GW (G0W0@r2SCAN) predicts that Li3RuO4 (P2/c) has a theoretical widest gap near the Fermi level of 2.565 eV and a theoretical gap between filled and empty levels of 2.565 eV.
RS-DDH predicts that RbSb (P21/c) has a theoretical widest gap near the Fermi level of 1.405 eV and a theoretical gap between filled and empty levels of 1.405 eV. Measurements on RbSb (P212121) find a band gap of 0.88 eV.
DSH gives a bromine dopant on a chlorine site (site 3 of 3) in AtCl3 (Cmc21) (1 in 24) a theoretical widest gap near the Fermi level of 3.061 eV and a theoretical gap between filled and empty levels of 3.061 eV.
DFT-PBEsol gives a neutral Li interstitial in InAl3As4 (I212121) (32-atom cell) a theoretical widest gap near the Fermi level of 1.240 eV and a theoretical gap between filled and empty levels of 0.000 eV.
DD-r2SCANH predicts that a sulfur dopant on a tellurium site (next to 1 Cd, 2 Hg and 1 Mg) in MgCd2HgTe4 (Pm) (1 in 16) has a theoretical widest gap near the Fermi level of 1.387 eV and a theoretical gap between filled and empty levels of 1.387 eV.
DFT-HSE06 gives an iron dopant on a bismuth site in bismuth oxyselenide (Bi2O2Se) (I4/mmm) (1 in 10) a theoretical widest gap near the Fermi level of 1.101 eV, a theoretical gap between filled and empty levels of 1.101 eV, a net spin moment of the cell of 5 μB and a largest spin moment on one atom of 4.018 μB.
DFT-HSE06 predicts that a neutral fluorine vacancy (site 1 of 3) in Mn3ZnF8 (C222) (36-atom cell) (remark: not the ground state) has a theoretical widest gap near the Fermi level of 1.592 eV, a theoretical gap between filled and empty levels of 1.544 eV, a net spin moment of the cell of 44 μB and a largest spin moment on one atom of 4.493 μB.
RS-DDH predicts that a neutral tellurium vacancy in magnesium telluride (MgTe) (P42/mnm) (32-atom cell) has a theoretical widest gap near the Fermi level of 2.682 eV and a theoretical gap between filled and empty levels of 2.682 eV. As measured, undoped MgTe (F-43m) has a band gap of 3.6 eV.
DFT-r2SCAN gives an antimony dopant on a tungsten site in WAlO4 (C2/m) (1 in 6) a theoretical widest gap near the Fermi level of 1.528 eV and a theoretical gap between filled and empty levels of 0.000 eV.
DD-RSH-CAM gives Si substituting for B (site 2 of 2) in CuB4O7 (Cmcm) (1 in 16) (remark: doubtful: the run may have ended in a false, metastable or unconverged electronic or spin state) a theoretical widest gap near the Fermi level of 5.102 eV and a theoretical gap between filled and empty levels of 0.717 eV.
DFT-HSE06 predicts that a chlorine dopant on a selenium site (3-fold site) in LaCuSe2 (P21/c) (1 in 16) has a theoretical widest gap near the Fermi level of 1.554 eV and a theoretical gap between filled and empty levels of 0.000 eV.
LAK gives a tin dopant on a magnesium site in magnesium oxide (MgO) (1 in 16) (remark: doubtful) a theoretical widest gap near the Fermi level of 3.007 eV. When undoped MgO (rocksalt, Fm-3m) is measured, the band gap is 7.67 eV (direct).
DFT-HSE06 predicts that a gallium dopant on a zinc site (next to 4 S) in ordered ZnS0.4Te0.6 (I-4m2) (1 in 15) has a theoretical widest gap near the Fermi level of 1.452 eV and a theoretical gap between filled and empty levels of 0.000 eV.
DFT-r2SCAN gives RbVP2S7 (C2) a theoretical widest gap near the Fermi level of 0.715 eV and a theoretical gap between filled and empty levels of 0.715 eV.
DFT-HSE06 gives ordered Ga0.375Al0.625As (Pm) a theoretical widest gap near the Fermi level of 2.060 eV and a theoretical gap between filled and empty levels of 2.060 eV.
GW (G0W0@PBE) gives neutral platinum on the sulfur site (next to 1 Pt and 1 S) in BaPtS6 (P-1) (24-atom cell) a theoretical widest gap near the Fermi level of 1.448 eV and a theoretical gap between filled and empty levels of 1.448 eV.
DFT (LDA) gives a tellurium dopant on a bromine site in lithium bromide (LiBr) (P42/mnm) (1 in 16) a theoretical widest gap near the Fermi level of 3.051 eV and a theoretical gap between filled and empty levels of 0.210 eV. When undoped LiBr (NaCl structure, Fm-3m) is measured, the band gap is 7.6 eV.
B3PW91 predicts that delafossite copper gallium oxide has a theoretical widest gap near the Fermi level of 2.737 eV and a theoretical gap between filled and empty levels of 2.737 eV. In experiments on it, the band gap is 2.55 eV (powder, optical absorption).
DFT-HSE06 predicts that an aluminum dopant on a gallium site in Ga2Si2O7 (P21/c) (1 in 8) has a theoretical widest gap near the Fermi level of 5.921 eV and a theoretical gap between filled and empty levels of 5.921 eV.
sX-LDA gives neutral calcium on the magnesium site in Rb2CaMgBi2 (P-4m2) (24-atom cell) a theoretical widest gap near the Fermi level of 0.797 eV and a theoretical gap between filled and empty levels of 0.797 eV.
revPBE0 predicts that a sulfur dopant on an oxygen site (site 1 of 6) in Y4Zr3O12 (P-1) (1 in 24) has a theoretical widest gap near the Fermi level of 5.798 eV and a theoretical gap between filled and empty levels of 5.798 eV.
HISS predicts that an indium dopant on an aluminum site (site 1 of 2) in strontium dialuminate (SrAl4O7) (C2/c) (1 in 16) has a theoretical widest gap near the Fermi level of 6.276 eV and a theoretical gap between filled and empty levels of 6.276 eV. As measured, SrAl4O7 (C2/c) has an optical gap of 5.11 eV (powder, doped with 15% Dy3+, combustion synthesis, UV absorption).
SCAN0 predicts that a carbon dopant on a nitrogen site (site 2 of 3) in wurtzite-derived Zn3MoN4 (1 in 16) (remark: doubtful) has a theoretical widest gap near the Fermi level of 1.996 eV.
DFT-HSE06 predicts that a tellurium dopant on an antimony site (site 4 of 5) in Ga3Al3PSb5 (Pmm2) (1 in 10) has a theoretical widest gap near the Fermi level of 1.012 eV and a theoretical gap between filled and empty levels of 0.000 eV.